DFT results

## TaPtCoAl (P4mm)
GGA-PBEsol results
product of resistivity and electron mean free path, averaged over directions: 12.89 10⁻¹⁶ Ω m²
resistivity–mean free path product in the basal plane: 11.19 10⁻¹⁶ Ω m²
bulk resistivity × MFP, c direction: 18.50 10⁻¹⁶ Ω m²
Poisson's ratio ν$_{H}$ in the Hill approximation: 0.293
polycrystalline longitudinal sound velocity: 5.188 km s⁻¹
transverse wave speed c$_{T}$ in a polycrystalline solid: 2.806 km s⁻¹

## wolframite InTaO4 (P2/c)
r²SCAN results
remark: without LO-TO splitting
highest-frequency Γ mode without LO–TO splitting: 820 cm⁻¹
observed: highest zone-centre phonon = 829 cm⁻¹ (powder, Raman scattering)

## ordered Ta$_{1.75}$Nb$_{0.25}$Pt (I4mm)
PET-OMat-S (machine-learned potential) results
E$_{form}$: -0.43 eV per atom

## CsRbHgO$_{2}$ (I4mm)
B3LYP results
calculated direct band gap: 3.886 eV

## RuAl (P213), on the lattice of PtAl
HSE results
calculated band gap: 0.00 eV
observed: unstrained RuAl (Pm-3m): band gap = 0 eV (metallic, no gap)

## BaSr$_{2}$CaTa$_{2}$O$_{9}$ (P$\bar{3}$m1)
GGA-PBEsol results
remark: doubtful: the cell and its end members may not have kept one structure
mixing enthalpy with respect to P$\bar{3}$m1 Ba$_{3}$CaTa$_{2}$O$_{9}$ and P$\bar{3}$m1 Sr$_{3}$CaTa$_{2}$O$_{9}$: 8.276 meV atom⁻¹

## ordered HgSn$_{0.5}$Ge$_{0.5}$P$_{2}$ (I$\bar{4}$)
r²SCAN+D3(BJ)-ATM results
remark: doubtful: the gap is so narrow that the bands may be inverted
hole conductivity effective mass (directional harmonic mean): 0.059 m_e

## Rb$_{2}$GeF$_{4}$Br$_{2}$ (I4/mmm)
MVS results
remark: doubtful
hole conductivity effective mass (directional harmonic mean): 3.621 m_e

## LuYInGa (P4mm)
MACE-MPA-0 (machine-learned potential) results
remark: doubtful: it relaxed to a cell whose proportions differ from the given one's by over 8%
Hill shear modulus: 19.80 GPa
Young's modulus (Voigt–Reuss–Hill average): 53.57 GPa
single-crystal elastic constant C11: 75.73 GPa
single-crystal elastic constant C12: 50.41 GPa
single-crystal elastic constant C13: 56.12 GPa
single-crystal elastic constant C33: 69.41 GPa

## LaYAgAl (P4mm), constrained to the LaYAgZn lattice
HSE results
calculated band gap: 0.00 eV

## In$_{2}$SSe$_{2}$ (Cm)
SevenNet-0 (machine-learned potential) results
Hill shear modulus: 10.23 GPa
Young's modulus (Voigt–Reuss–Hill average): 25.34 GPa
Poisson's ratio ν$_{H}$ in the Hill approximation: 0.239
polycrystalline longitudinal sound velocity: 2.550 km s⁻¹
transverse wave speed c$_{T}$ in a polycrystalline solid: 1.493 km s⁻¹
elastic Debye temperature θ$_{D}$: 157.9 K

## Cs3Ga3Sb2AsH3 (R3)
r²SCAN results
E$_{form}$: -0.45 eV per atom